{"formula": "Pd4Se", "sg": "P-421c", "case": "(001) surface, 11.3 Å film", "xc": "PBEsol", "DOS near E_F (about ±0.2 eV) [states/eV per atom]": 0.636}
{"formula": "TiSnSi2O8", "sg": "P3m1", "xc": "HSE06", "theoretical energy gap [eV]": 5.33}
{"formula": "rock salt BaS", "case": "(001) slab, slab thickness = 16.1 Å", "experimental value": "BaS (cubic, Fm-3m): ionisation energy 4.9 eV (298 K, photoelectric threshold)", "xc": "PBE", "ionization energy [eV]": 4.24}
{"formula": "CoP2", "sg": "P21/c", "case": "(100) slab, slab thickness = 10.1 Å", "xc": "PBEsol", "ionization energy [eV]": 5.24}
{"formula": "Ti2AlN3", "sg": "P-1", "xc": "optB88-vdW", "DOS near E_F (about ±0.4 eV) [states/eV per atom]": 0.279}
{"formula": "LaYO3", "sg": "P-3m1", "case": "(11-20) surface, 7.5 Å film", "xc": "HSE06@PBE", "theoretical energy gap [eV]": 4.10}
{"formula": "PbGeSSe", "sg": "Pmn21", "case": "(100) slab, slab thickness = 8.0 Å", "xc": "HSE06", "theoretical energy gap [eV]": 1.42}
{"formula": "ordered WS0.5Se1.5", "sg": "Pmc21", "case": "nanosheet, N = 2 layers", "xc": "PBE+D3(BJ)", "cleavage energy E_cl [J/m²]": 0.60}
{"formula": "ordered Al0.25In0.75P", "sg": "P-43m", "xc": "PBEsol", "volume [A^3/atom]": 24.0}
{"formula": "D019 ZrNi3", "sg": "P63/mmc", "case": "Hf-for-Zr substitution (Hf_Zr), 16.7% Hf substitution", "xc": "r2SCAN", "DOS near E_F (about ±0.4 eV) [states/eV per atom]": 0.333}
{"formula": "ordered Hf0.5Ti0.5Si2", "sg": "Amm2", "case": "(010) slab, slab thickness = 7.2 Å", "xc": "optB88-vdW", "DOS near E_F (about ±0.2 eV) [states/eV per atom]": 0.698}
{"formula": "thortveitite-type Sc2Si2O7", "case": "(110) slab, slab thickness = 15.2 Å", "xc": "PBEsol", "ionization energy [eV]": 7.24}
{"formula": "HfMoC", "sg": "P31m", "case": "Si-for-C substitution (Si_C) (site 1 of 2), on 1 of 9 sublattice sites", "xc": "vdW-DF", "DOS near E_F (about ±0.4 eV) [states/eV per atom]": 0.578}
{"formula": "NbVO5", "sg": "Cm", "case": "(010) surface, 9.3 Å film", "xc": "PBEsol", "average nearest-neighbor distance ⟨d_NN⟩ [Å]": 1.734, "film thickness (nucleus to nucleus) [Å]": 8.451, "shortest interatomic contact [Å]": 1.588}
{"formula": "PtP2SnSe6", "sg": "C2", "xc": "rev-vdW-DF2", "theoretical energy gap [eV]": 0.57}
{"formula": "Ti3SiO8", "sg": "Immm", "xc": "r2SCAN", "remark": "doubtful", "effective mass of electrons [m_e]": 1.32}
{"formula": "zinc blende Si0.5Ge0.5", "xc": "GFN1-xTB (tight binding)", "compression modulus [GPa]": 76}
{"formula": "HgSbTe2", "sg": "P-6m2", "xc": "PBE", "formation enthalpy [eV per atom]": 0.05}
{"formula": "ZrBe5", "sg": "R32", "xc": "PBEsol", "DOS near E_F (about ±0.4 eV) [states/eV per atom]": 0.317}
{"formula": "CuZnO2", "sg": "P3m1", "xc": "PBE+U", "DOS near E_F (about ±0.4 eV) [states/eV per atom]": 0.571}
{"formula": "brucite MgH2O2", "sg": "P-3m1", "case": "sheet, 3 layers", "xc": "rev-vdW-DF2", "directional harmonic mean hole mass ⟨1/m_h*⟩⁻¹ [m_e]": 1.010}
{"formula": "PbGeO3", "sg": "C2/m", "case": "(001) slab, slab thickness = 6.7 Å", "xc": "PBEsol", "theoretical min. direct gap [eV]": 2.002}
{"formula": "CoNiGeSi", "sg": "P21/m", "case": "(010) surface, 9.7 Å film", "xc": "SevenNet-l3i5 (machine-learned potential)", "γ_surf [J/m²]": 1.44}
{"formula": "1T-TiS2", "case": "vanadium-for-Ti substitution, (0001)-oriented, in-plane biaxial strain of +1%, 1 of 9 sites doped", "xc": "rev-vdW-DF2", "lattice parameter a [Å]": 3.417, "length of lattice vector c [Å]": 5.605, "mean dopant–neighbour distance over the 6 closest atoms [Å]": 2.389, "relative variation of the volume per atom [%]": -0.371}
{"formula": "ordered IrAl0.5Ga0.5", "sg": "P4/mmm", "xc": "PET-OMAD-S (machine-learned potential)", "highest zone-center phonon frequency of the computed cell [cm⁻¹]": 322.4}
{"formula": "4H-Ag", "sg": "P63/mmc", "case": "(0001) surface, 4.7 Å film", "experimental value": "Ag (Fm-3m): mean surface energy 1.1 J/m²", "xc": "PW91", "remark": "doubtful: it includes the strain energy of another functional's geometry", "γ_surf [J/m²]": 0.71}
{"formula": "MgMoO4", "sg": "Cmcm", "experimental value": "MgMoO4 (C2/m): formation enthalpy -2.384 eV/atom (298 K)", "xc": "r2SCAN", "remark": "doubtful: it includes the strain energy of another functional's geometry", "formation enthalpy [eV per atom]": -2.54}
{"formula": "zinc blende InN", "experimental value": "InN (P63mc): volume 15.39 Å³/atom (diffraction)", "xc": "PBE", "volume [A^3/atom]": 16.0}
{"formula": "HfSSe", "case": "I-for-Se substitution (I_Se) in a sheet, on 1 of 12 sublattice sites", "xc": "PBEsol", "lattice parameter a [Å]": 3.654, "vertical height h between the lowest and highest atoms [Å]": 3.379, "mean dopant–neighbour distance over the 3 closest atoms [Å]": 2.984, "relative change in area per atom [%]": -0.040}
{"formula": "RuNi", "case": "thin (101)-oriented layer, ~8 Å slab cut parallel to {111} of the cubic parent structure, with Ag occupying the outermost Ni sites", "xc": "LDA", "DOS near E_F (about ±0.2 eV) [states/eV per atom]": 1.355}
{"formula": "In3Ga3SeS2Te3", "case": "sheet", "xc": "PBEsol", "remark": "doubtful: the cell and its end members may not have kept one structure", "mixing energy relative to isostructural InGaSeTe and InGaSTe sheets [meV atom⁻¹]": -1.753}
{"formula": "Ca3Ag3P2As", "sg": "P-62m", "case": "(10-10) slab, slab thickness = 6.0 Å", "xc": "PBEsol", "average nearest-neighbor distance ⟨d_NN⟩ [Å]": 2.650, "film thickness (nucleus to nucleus) [Å]": 4.969, "shortest interatomic contact [Å]": 2.511}